{"formula": "SnO2", "sg": "Pbcn", "case": "on the lattice of TiO2", "xc": "MACE-MPA-0 (machine-learned potential)", "remark": "without LO-TO splitting", "maximum zone-center phonon frequency (no LO-TO splitting) [cm-1]": 837, "measured": "unstrained SnO2 (rutile, P42/mnm): highest zone-centre phonon 776 cm⁻¹ (single crystal, B2g, Raman)"}
{"formula": "CuAu-ordered AlGaAs2", "sg": "P-4m2", "case": "-1.5% biaxial strain in the (110) plane", "xc": "DFT-PBE", "remark": "without LO-TO splitting", "maximum zone-center phonon frequency (no LO-TO splitting) [cm-1]": 363}
{"formula": "Ga₆As", "sg": "R-3m", "xc": "DFT-PBE", "remark": "without LO-TO splitting", "maximum zone-center phonon frequency (no LO-TO splitting) [cm-1]": 270}
{"formula": "α-cristobalite gallium(III) phosphate", "case": "-0.8% [010] uniaxial strain", "xc": "DFT-PBE", "calculated E_g^dir [eV]": 4.619, "measured": "unstrained GaPO4 (P3121): band gap 7.1 eV"}
{"formula": "ordered W₀.₅Mo₀.₅SeTe", "sg": "P3m1", "case": "[11-20]–[0001] shear strain: +2.25%", "xc": "HSE06@PBE", "calculated E_g^dir [eV]": 1.770}
{"formula": "fluorite-type germanium(IV) oxide", "xc": "DFT-r2SCAN", "relative energy vs. the Fd-3m polymorph [meV/atom]": 499.6}
{"formula": "Mg", "sg": "R-3m", "xc": "DFT-PBEsol", "electronic DOS in a window of about ±0.2 eV centered on the Fermi energy [states/eV per atom]": 0.394, "G_H [GPa]": 19.78, "modulus of elasticity (Hill average) [GPa]": 50.53, "elastic constant C11 [GPa]": 66.64, "elastic constant C12 [GPa]": 28.08, "elastic constant C13 [GPa]": 20.83, "measured": "Mg (P63/mmc): shear modulus 17 GPa (approximate engineering value); Mg (hcp, P63/mmc): Young's modulus 45 GPa (298 K)"}
{"formula": "ordered ScIn₀.₅Ga₀.₅O₃", "sg": "R3", "xc": "DFT (LDA)", "orientationally averaged effective hole mass (harmonic average) [m_e]": 1.972}
{"formula": "HfNb2CN2", "sg": "I4mm", "case": "on the lattice of TiNb2CN2", "xc": "DFT-PBE", "remark": "doubtful", "bare c-axis plasma frequency ω_p,c [eV]": 2.794, "ρ_0λ along c [10⁻¹⁶ Ω m²]": 35.62}
{"formula": "Ge₃C", "sg": "P-4m2", "xc": "vdW-DF", "average volume per atom [A^3/atom]": 19.0}
{"formula": "L12-ordered Fe₃Pt", "xc": "DFT-PBEsol", "formation energy from the elements [eV per atom]": -0.04}
{"formula": "SnZrSe₄", "sg": "I-4", "xc": "GLLB-SC", "orientationally averaged effective hole mass (harmonic average) [m_e]": 0.931}
{"formula": "copper(I) gallium oxide", "sg": "R3m", "xc": "MACE-MPA-0 (machine-learned potential)", "G_H [GPa]": 25.00, "modulus of elasticity (Hill average) [GPa]": 69.03, "elastic constant C11 [GPa]": 188.3, "elastic constant C12 [GPa]": 128.9, "elastic constant C13 [GPa]": 63.63, "elastic constant C33 [GPa]": 89.71}
{"formula": "TmTb₂Co₃Al₈", "sg": "Immm", "xc": "DFT-PBE", "formation energy from the elements [eV per atom]": -0.45}
{"formula": "WTaTe₄", "sg": "P-3m1", "xc": "PW91", "electronic DOS in a window of about ±0.4 eV centered on the Fermi energy [states/eV per atom]": 0.429}
{"formula": "InB5N6", "sg": "P-62m", "case": "at 4 GPa", "xc": "rev-vdW-DF2", "average volume per atom [A^3/atom]": 9.5}
{"formula": "titanium(IV) oxide", "sg": "P4₂/nmc", "case": "pressure: 8 GPa", "xc": "GFN1-xTB (tight binding)", "remark": "doubtful: it relaxed to a cell whose proportions differ from the given one's by over 8%", "conduction-band effective mass [m_e]": 2.74, "measured": "TiO2 (anatase, I41/amd) at ambient pressure: electron mass 1 m_e (approximate)"}
{"formula": "Hg₃S₂Se", "sg": "Cm", "xc": "vdW-DF2", "average volume per atom [A^3/atom]": 30.7}
{"formula": "La₂Pt₃Pd₃", "sg": "P-4m2", "case": "under biaxial strain of +2% in the (100) plane", "xc": "PW91", "remark": "doubtful", "electronic DOS in a window of about ±0.2 eV centered on the Fermi energy [states/eV per atom]": 0.443}
{"formula": "AgInSn", "sg": "P3m1", "xc": "SevenNet-l3i5 (machine-learned potential)", "G_H [GPa]": 5.57, "modulus of elasticity (Hill average) [GPa]": 16.11, "Poisson's ratio (Voigt–Reuss–Hill average)": 0.446, "longitudinal sound speed in the polycrystalline material [km/s]": 2.721, "shear sound speed (polycrystalline) [km/s]": 0.849, "θ_D from elastic constants [K]": 99.18}
{"formula": "Sr₂MgBiO₆", "sg": "Fm-3m", "xc": "MACE-MPA-0 (machine-learned potential)", "remark": "without LO-TO splitting", "maximum zone-center phonon frequency (no LO-TO splitting) [cm-1]": 667}
{"formula": "RbPb₂I₅", "sg": "I4/mcm", "case": "pressure: 4 GPa", "xc": "PBE0@PBE", "calculated E_g^dir [eV]": 3.001}
{"formula": "Mg2NbGeO6", "sg": "R3", "xc": "DFT-PBE", "average volume per atom [A^3/atom]": 11.1}
{"formula": "ordered SnS₁.₅Se₀.₅", "sg": "Imm2", "xc": "DFT-r2SCAN", "calculated E_g^dir [eV]": 1.048}
{"formula": "hexagonal WC", "sg": "P-6m2", "case": "-3% biaxial strain in the (0001) plane", "xc": "DFT-PBE", "strain component in the direction normal to (0001) [%]": 1.156}
{"formula": "ordered Zr₀.₅Ti₀.₅SSe", "sg": "P3m1", "xc": "PBE+D3(BJ)-ATM", "incompressibility [GPa]": 36}
{"formula": "Sn₄PbGeS₆", "sg": "C2/m", "xc": "DFT-r2SCAN", "mass density [g/cc]": 5.313, "nearest-neighbor distance averaged over all atoms [Å]": 2.683, "a-axis lattice constant [Å]": 21.10, "b [Å]": 4.073, "lattice parameter c [Å]": 7.333, "lattice parameter β (conventional cell) [deg]": 110.0}
{"formula": "ZrWC₂", "sg": "P-6m2", "xc": "SevenNet-0 (machine-learned potential)", "average volume per atom [A^3/atom]": 11.9}
{"formula": "ordered In₀.₇₅Al₀.₂₅Sb₀.₅P₀.₅", "sg": "Amm2", "xc": "PET-OMat-S+D3(BJ) (machine-learned potential)", "average volume per atom [A^3/atom]": 28.5}
{"formula": "ZrPt₃S₆Se₂", "sg": "P3m1", "xc": "DFT-PBEsol", "remark": "doubtful: it includes the strain energy of another functional's geometry", "formation energy from the elements [eV per atom]": -0.74}
{"formula": "Pt2Cu3", "sg": "R-3m", "case": "-1% biaxial strain in the (11-20) plane", "xc": "DFT-PBE", "average volume per atom [A^3/atom]": 13.5}
{"formula": "ordered Sn₀.₂Si₀.₈C", "sg": "I-4m2", "xc": "DFT-PBEsol", "formation energy from the elements [eV per atom]": 0.00}